Nb4Rh4SbAs3 (space group P-43m); r2SCAN+rVV10; calculated band gap 0.00 eV
Hg5Se4Te (space group R-3m); hybrid DFT (HSE06); calculated band gap 0.00 eV
Ga₄Ni₃CoGe₄ (space group I4̄2m, #121), under uniaxial strain of -3.6% in the [110] direction; hybrid DFT (HSE06); calculated band gap 0.00 eV
NaO₂Cl (space group C2/c, #15), under uniaxial strain of +0.5% in the [001] direction; DD-RSH-CAM; calculated band gap 7.28 eV
CdSnGeZnO₄ (space group Pm, #6); optB88-vdW; calculated band gap 0.61 eV
Pb4SSe2Te (space group R3m); hybrid DFT (HSE06); calculated band gap 0.87 eV
ZnIr₂V (space group P4/mmm, #123), (001)-plane biaxial strain: -1%; DFT (r2SCAN); calculated band gap 0.00 eV
P4SeTe5 (space group C2/m); HISS; calculated band gap 0.00 eV
LiSbTe₂ (space group R3̄m, #166); r2SCANh; calculated band gap 1.32 eV
Zn₂AuMgSe₄ (space group I4̄2m, #121); MS0; calculated band gap 0.00 eV
Nb₄N₅ (space group I4/m, #87); hybrid DFT (HSE06); calculated band gap 0.00 eV
CuY₄La (space group P4/mmm, #123), using the LaY₄Ag cell parameters; HSEsol+SOC; calculated band gap 0.00 eV
SnPb₂BaTe₄ (space group P2/m, #10); r2SCAN+SOC; calculated band gap 0.34 eV
YIn₂ScN₄ (space group R3m, #160); hybrid DFT (HSE06); calculated band gap 2.19 eV
CdKSbBr₆ (space group P312, #149); hybrid DFT (HSE06); calculated band gap 3.73 eV
Al₂Pt (space group Pnnm, #58), using the PtSi₂ cell parameters; DFT (r2SCAN); calculated band gap 0.00 eV; vs experiment: unstrained Al2Pt (Fm-3m): band gap = 0 eV (a metal, no gap)
CdBe3S3Se (space group Pmm2), +3% uniaxial strain along [100], other dimensions held; hybrid DFT (HSE06); calculated band gap 3.46 eV
Be₂LiNaSb₂ (space group P3̄m1, #164); hybrid DFT (HSE06); calculated band gap 1.38 eV
Au3Ag (space group Pmm2), at 3 GPa; vdW-DF-cx; calculated band gap 0.00 eV
AgI (space group P3̄m1, #164); HSE06+D3; calculated band gap 2.65 eV; vs experiment: AgI (phase not stated): band gap = 2.8 eV (298 K)
Bi₂Ba₅O₂ (space group P4/mmm, #123); hybrid DFT (HSE06); calculated band gap 0.72 eV
open-framework Si (Si24), (010)-plane biaxial strain: +0.5%; DFT (LDA); calculated band gap 0.38 eV; vs experiment: unstrained Si (Cmcm): band gap = 1.29 eV (powder, optical absorption edge)
NbVAl (space group Imma); rVV10; calculated band gap 0.00 eV
In₄PbP₄Se (space group R3m, #160); hybrid DFT (HSE06); calculated band gap 0.86 eV